{"compound": "HfZr3C4", "space_group": "Pm-3m", "system": "on the lattice of HfNb3C4", "method": "hybrid DFT (HSE06)", "calculated band gap [eV]": 0.00}
{"compound": "anatase-type zirconium oxide", "system": "pressure: 12 GPa", "method": "N12", "volume [Å³ per atom]": 13.2, "experiment": "ZrO2 (P21/c) at ambient pressure: volume = 11.70 Å³/atom (diffraction)"}
{"compound": "MgV2O6", "space_group": "C2/m", "system": "+0.8% biaxial strain in the (001) plane", "method": "DFT (r2SCAN)", "long-wavelength refractive index (mean over directions)": 1.965}
{"compound": "lithium platinate (Li2PtO3)", "space_group": "#12", "system": "pressure: 15 GPa", "method": "r²SCAN+D3(BJ)", "remark": "without LO-TO splitting", "top optical phonon [cm⁻¹]": 665}